Calculated properties

We ran r2SCAN+SOC on AgAlSe2 [P-4m2] (+0.75% biaxial strain in the (001) plane) and found that its computed minimum direct band gap is 1.205 eV. Measurements on unstrained AgAlSe2 (chalcopyrite, I-42d) find a band gap of 2.55 eV. We ran DFT (PBEsol) on Ga3PAsSb [Cm, no. 8] and found that its computed minimum direct band gap is 0.334 eV. When α-GeTe [R3m, no. 160] ([1-100] axis strained uniaxially by -0.5%) is calculated with DFT (PBEsol), the computed minimum direct band gap is 0.517 eV. We ran evGW@r2SCAN on Sc2InN3 [C2/m, no. 12] and found that its computed minimum direct band gap is 2.373 eV. We ran LC-ωPBE on Mg3ZnO4 [Pmm2] (at 12 GPa) and found that its computed minimum direct band gap is 10.41 eV. When CdAlSiN3 [P2_1, no. 4] (ε_biax = -3% in the (100) plane) is calculated with HSEsol, the computed minimum direct band gap is 4.366 eV, the strain energy is 24.78 meV per atom and the mean biaxial stress (tension positive) is -11.93 GPa. When rock-salt SrO [Fm-3m, no. 225] ([001] axis strained uniaxially by +0.75%) is calculated with hybrid DFT (HSE06), the computed minimum direct band gap is 4.845 eV. When SrO (Fm-3m) is measured, the smallest direct gap is 5.79 eV (at X, at an unstated temperature, by optical measurements, on a single crystal). We ran DFT (r2SCAN) on Ca2SSe [R-3m, no. 166] ((0001) biaxial strain, ε∥ = +1.5%, ε⊥ = 0) and found that its computed minimum direct band gap is 3.455 eV.